When Li3TaTe4 (Pm-3m, cubic) is calculated with PET-OMat-S (machine-learned potential) (remark: without LO-TO splitting), the highest optical phonon frequency at Γ is 298 cm-1. When In2AlP2Bi (P3m1) is calculated with DFT-PBEsol, the DOS within ~0.2 eV of E_F is 0.208 states/eV per atom. We ran vdW-DF on ordered Ta0.25Nb0.75Co2 (P3m1, trigonal) (spin-polarized, FM) and found that its computed VBM–CBM gap is 0.00 eV. We ran DFT-r2SCAN on Ti2GeO6 (C222, orthorhombic) and found that its density is 2.592 g/cm3, its mean nearest-neighbour distance is 1.770 Å, its cell length a is 5.668 Å, its b-axis lattice constant is 9.681 Å, its lattice parameter c is 6.174 Å and its mean distance d_avg of the 4 nearest atoms from the Ti site is 1.808 Å. We ran DFT-PBE on Rb2SnI6 (Fm-3m) (+2.4% biaxial strain in the (001) plane) and found that its density is 4.096 g/cm3, its mean nearest-neighbour distance is 3.190 Å, its shortest I nearest-neighbour distance is 2.892 Å, its maximum first-shell bond length around iodine is 2.914 Å and its strain perpendicular to the (001) plane is -3.022 %. We ran EAM (force field) on B2 NiAl (Pm-3m) (at 5 GPa) and found that its average volume per atom is 11.0 Å³/atom. In experiments on NiAl (Pm-3m) at ambient pressure, the volume is 11.96 Å³/atom (diffraction). We ran DFT-PBEsol on Hf2Ta2NbC5 (R-3m, rhombohedral) (-1% equibiaxial strain in (0001)) and found that its average volume per atom is 11.3 Å³/atom. We ran PET-OMAD-S+D3(BJ) (machine-learned potential) on magnesium metagermanate (MgGeO3) (P4mm, tetragonal) and found that its average volume per atom is 11.1 Å³/atom. Experiment gives MgGeO3 (C2/c) a volume of 10.88 Å³/atom (293 K, diffraction). We ran DFT-PBE on ZnSnPAs (Pmm2, orthorhombic) and found that its formation energy from the elements is -0.18 eV atom⁻¹. When K2Bi2Ni2O7 (P-3m1, trigonal) is calculated with PBE+U, the net magnetization is 0.00 μB per atom. We ran DFT-r2SCAN on Ta3Ga (Cmmm, orthorhombic) and found that its average volume per atom is 17.3 Å³/atom. When GeSe (P63mc) is calculated with GW (G0W0@PBEsol), the computed VBM–CBM gap is 1.15 eV. As measured, GeSe (orthorhombic, Pnma) has a band gap of 1.16 eV. We ran WC on Pd (Fm-3m) and found that its DOS within ~0.2 eV of E_F is 2.236 states/eV per atom and its average electron speed at the Fermi level is 2.781 10⁵ m/s. We ran DFT-PBE on CuAsF4 (R-3m, rhombohedral) and found that its electron effective mass is 1.17 m_e. When B12GeC2 (Cm, monoclinic) (ε = +2.4% along [001], all other strain components zero) is calculated with DFT-PBE, the computed direct band gap is 2.069 eV. When cristobalite-type aluminium phosphate (I-4, tetragonal) is calculated with GLLB-SC, the computed VBM–CBM gap is 10.15 eV. In the lab, AlPO4 (phase not stated) shows an optical gap of 8.1 eV. When ordered ZnGa1.5Al0.5O4 (R-3m, rhombohedral) is calculated with DFT-PBEsol, the electron effective mass is 0.26 m_e. When C15 ScNi2 is calculated with WC, the DOS within ~0.2 eV of E_F is 0.719 states/eV per atom. When ordered Ga0.5Al1.5O3 (R-3, rhombohedral) (+3% uniaxial deformation along [0001]) is calculated with DFT-r2SCAN, the computed VBM–CBM gap is 5.16 eV. Experimentally, Ga0.5Al1.5O3 (alloy, R-3c) has a band gap of 7.88 eV (film, XPS energy-loss onset). When a 2D slab of bismuth tellurochloride (BiTeCl) (uniaxial strain ε_xx = +1.6%, x ∥ shortest lattice vector) is calculated with DFT-PBEsol (remark: without LO-TO splitting), the highest optical phonon frequency at Γ is 190 cm-1. When NbW3CrN5 (P3m1, trigonal) is calculated with DFT-PBE, the net magnetization is 0.07 μB per atom. When NaAgH2O2 (P21212, orthorhombic) is calculated with DFT-PBEsol, the lowest Γ-point phonon frequency excluding acoustic modes (imaginary reported as negative) is 46.04 cm-1, the orientationally averaged electronic relative permittivity ε_r,∞ is 4.091 and the orientationally averaged refractive index in the long-wavelength limit is 2.023. We ran DFT-PBE on LaIn2N3 (P-3m1, trigonal) and found that its lowest Γ-point phonon frequency excluding acoustic modes (imaginary reported as negative) is 65.27 cm-1. When CrB-type nickel monoboride (-1.5% uniaxial deformation along [001]) is calculated with PET-MAD-S 1.6 (machine-learned potential) (remark: without LO-TO splitting), the highest optical phonon frequency at Γ is 754 cm-1. We ran DFT-PBE on Li2CuAl3O6 (C2/m, monoclinic) and found that its electron effective mass is 0.53 m_e. When ordered Ga0.5Al0.5P (Pmc21, orthorhombic) is calculated with DFT-PBEsol, the static ε_r is 11.5. When BaCoFeAs2 (I-4m2, tetragonal) (-2% equibiaxial strain in (001)) is calculated with DFT-PBEsol, the average volume per atom is 18.6 Å³/atom. When Sc2SbFeO6 (Cm, monoclinic) is calculated with B3LYP, the net magnetization is 0.50 μB per atom. When Tl3SbTe3 (R3m) is calculated with DFT (LDA), the electron effective mass is 0.19 m_e. When In4GaBN6 (Cm, monoclinic) is calculated with DFT-r2SCAN, the m_h* (harmonic average over directions) is 0.293 m_e. We ran DFT-PBEsol on orthorhombic WSnO4 and found that its average volume per atom is 13.6 Å³/atom. In experiments on WSnO4 (Pnna), the volume is 13.65 Å³/atom (diffraction). We ran PBE0 on ordered Cd0.5Zn0.5Se (P3m1, trigonal) and found that its computed direct band gap is 2.200 eV. Experiment gives Cd0.5Zn0.5Se (alloy, F-43m) a band gap of 2.1 eV (experimental value quoted from Adachi's 2009 compilation).